compound	symmetry	case	experiment	method	remark	result
Fe2PtPd2Ni3	Pmm2	-	-	PET-OMat-S (machine-learned potential)	-	lowest optical-branch frequency at the BZ center (negative for an imaginary mode) 105.4 cm⁻¹
InAlSeTe	P3m1	+0.8% biaxial strain in the (0001) plane	-	HSE06@PBE	-	calculated Eg (direct) 1.003 eV
Ni3AuAg2	P-3m1	-	-	GGA-PBE	-	volume per atom 14.3 Å3/atom
FeCoPt2B4	Pm	on the lattice of FeCoNi2B4	-	LDA	-	mean nearest-neighbour distance 1.892 Å; average nearest-neighbor distance at the 7-coordinate Pt site 2.219 Å
cadmium iodide	-	free-standing 2D crystal	-	MACE-MPA-0 (machine-learned potential)	-	lowest optical-branch frequency at the BZ center (negative for an imaginary mode) 44.04 cm⁻¹
TaNb4C5	C2/m	under uniaxial strain of -3% in the [010] direction	-	GGA-PBEsol	-	volume per atom 10.8 Å3/atom
WMoSe3Te	P3m1	-	-	PBE+D3(BJ)	-	volume per atom 20.8 Å3/atom
lead bromide	P42/mnm	-	PbBr2 (Pnma): optical gap 3.93 eV (8 K, two-photon excitation spectroscopy)	GGA-PBE	-	calculated Eg 2.49 eV
LaYAlGaO6	R3	-	-	GGA-PBE	doubtful	reciprocal of the direction-averaged inverse hole effective mass 1.714 m₀
CdZn2Se3	P3m1	-	-	SevenNet-l3i5 (machine-learned potential)	-	modulus of rigidity (Hill average) 17.41 GPa; Young's modulus (Voigt–Reuss–Hill average) 46.87 GPa; c11 76.03 GPa; c12 37.06 GPa; c13 34.42 GPa; c33 93.50 GPa
CrMoO6	-	free-standing 2D crystal, biaxial in-plane strain ε = +0.5%	-	r²SCAN	doubtful	calculated Eg 1.32 eV
A15 trivanadium silicide	Pm-3n	-	formation enthalpy -36 kcal/mol, or -0.39 eV/atom (298 K)	SevenNet-0 (machine-learned potential)	-	enthalpy of formation -0.47 eV atom⁻¹
Rb2KMnO3	C2/m	-	-	r²SCAN	-	maximum spin magnetic moment on a single atom 3.530 μ_B
RuMo4	I4/mmm	under an applied pressure of 3 GPa	-	GGA-PBEsol	-	calculated Eg 0.00 eV
GaScSi2O7	C2	-	-	PW91	-	reciprocal of the direction-averaged inverse hole effective mass 2.164 m₀
hexagonal cadmium selenide	-	-	shear modulus 15 GPa (polycrystal, 298 K), Young's modulus 50 GPa, C11 74.9 GPa (wurtzite, single crystal, 298 K, adiabatic), C12 45.2 GPa, C13 39.3 GPa (hexagonal, point group 6mm, single crystal)	GGA-PBEsol	-	modulus of rigidity (Hill average) 14.80 GPa; Young's modulus (Voigt–Reuss–Hill average) 40.57 GPa; c11 73.18 GPa; c12 44.78 GPa; c13 38.28 GPa
RbNa2Ni3F9	P63/mmc	-	-	PBE+U	-	enthalpy of formation -2.57 eV atom⁻¹
hcp Re	P63/mmc	+1.6% uniaxial strain along [1-100]	-	LDA	doubtful	⟨vF⟩ 4.829 10⁵ m/s
WMoS2Se2	P-6m2	-	WMoS2Se2 (alloy, P63/mmc): optical gap 1.74 eV (nanostructure, UV-Vis absorbance)	LDA (VWN)	-	calculated Eg 0.76 eV
MoAl2	I4/mmm	-	-	rVV10	-	volume per atom 15.6 Å3/atom
LiFeZrO4	Imma	-	-	PBE+U	-	a-axis lattice constant 6.039 Å; unit cell dimension b 6.415 Å; lattice parameter c 8.732 Å
LuYO3	P3m1	-	-	GGA-PBEsol	-	a-axis lattice constant 3.594 Å; lattice parameter c 5.743 Å; density 8.060 g/cm^3; mean nearest-neighbour distance 2.228 Å; d_min(Lu–first shell) 2.142 Å
GeSi3	P2/m	under uniaxial strain of -0.5% in the [100] direction	-	GGA-PBE	-	strain energy 0.313 meV atom⁻¹; longitudinal stress in uniaxial tension (+) or compression (−) -0.925 GPa
MgZnGeSb2	P-6m2	under an applied pressure of 1.5 GPa	-	r²SCAN	-	volume per atom 25.5 Å3/atom
SiGe	Cm	+2% biaxial strain in the (001) plane	-	GGA-PBE	doubtful: the gap is so narrow that the bands may be inverted	reciprocal of the direction-averaged inverse hole effective mass 0.110 m₀
SnGeSTe	Cm	under uniaxial strain of -3% in the [010] direction	-	GGA-PBE	-	calculated Eg (direct) 0.352 eV
2H-SiC	P63mc	-1% biaxial strain in the (0001) plane	-	GGA-PBEsol	-	out-of-plane strain normal to (0001) 0.211 %
chalcopyrite silver gallium sulfide	-	biaxially strained by +2% in the (001) plane	-	PBE+D3	-	strain energy 2.892 meV atom⁻¹; average in-plane stress (σxx + σyy)/2 (tensile > 0) 1.108 GPa
LuSiGeTaO8	I-4m2	-	-	SevenNet-0 (machine-learned potential)	-	enthalpy of formation -2.70 eV atom⁻¹
GeSi11	Cm	-2.4% equibiaxial strain in (001), other strain components zero	-	GGA-PBEsol	-	strain energy 17.11 meV atom⁻¹; average in-plane stress (σxx + σyy)/2 (tensile > 0) -5.889 GPa
Ga2TeSe	-	free-standing 2D crystal, uniaxial ε = -1% along the shortest lattice translation	-	r²SCAN	-	calculated Eg 1.59 eV
SiSn	R-3m	-	-	MACE-MPA-0 (machine-learned potential)	-	c44 18.72 GPa; VRH Poisson's ratio 0.352; Vickers hardness predicted by an empirical model 2.698 GPa; polycrystalline longitudinal sound velocity 4.167 km/s; polycrystalline transverse sound velocity 1.992 km/s; Debye characteristic temperature from elastic data 222.1 K